DFT results

Ta₂V₃W in R3̄m was studied in DFT-r2SCAN, where its a-axis length equals 5.074 Å and its unit cell dimension c equals 12.51 Å. Within DFT-r2SCAN, an As-on-Sb substitution in In₂Al₂P₃Sb in R3m (1 in 4) is found to have an a-axis length of 4.100 Å, a unit cell dimension c of 40.66 Å, a mean dopant-site bond length (CN = 4) of 2.553 Å and a volumetric strain based on volume per atom of -1.397 %. Within DFT-r2SCAN, a S-on-Se substitution in Ge₃SeTe₂ in P3m1 (1 in 4) is found to have an a-axis length of 4.090 Å, a unit cell dimension c of 10.90 Å, a mean dopant-site bond length (CN = 6) of 2.898 Å and a volumetric strain based on volume per atom of -0.825 %. Experimentally, Mg4Rh7As6 (Im-3m) has a = 8.066 Å (X-ray diffraction). Within DFT-r2SCAN, Mg₄Rh₇As₆ in Im3̄m is found to have an a-axis length of 8.085 Å. Ca₂VN₃ in Cmc2₁ was studied in DFT-HSE06, where its a-axis length equals 10.96 Å, its b lattice parameter equals 6.370 Å and its unit cell dimension c equals 5.151 Å. MgPd₂As in Pnma was studied in DFT-r2SCAN, where its a-axis length equals 6.659 Å, its b lattice parameter equals 7.120 Å and its unit cell dimension c equals 5.616 Å. A (101̄1)-oriented film of SiO₂ (about 14 Å thick) was studied in DFT-PBEsol, where its a-axis length equals 4.949 Å, its b lattice parameter equals 13.86 Å, its mean nearest-neighbour (NN) spacing equals 1.597 Å and its vertical distance between the top and bottom atoms equals 12.23 Å. Within DFT-r2SCAN, Ti6VSb2 in P-62m is found to have an a-axis length of 7.281 Å and a unit cell dimension c of 3.513 Å.